Q: What does PBEsol give for wurtzite BeO (P63mc) (+2% uniaxial strain along [1-100])?
A: The volume is 6.9 Å3/atom.
In the lab, unstrained BeO (P63mc) shows a volume of 6.90 Å³/atom (diffraction).

Q: What does PET-OMat-S (machine-learned potential) give for trigonal As2Cu2MgSr (P-3m1, No. 164)?
A: The volume is 19.5 Å3/atom.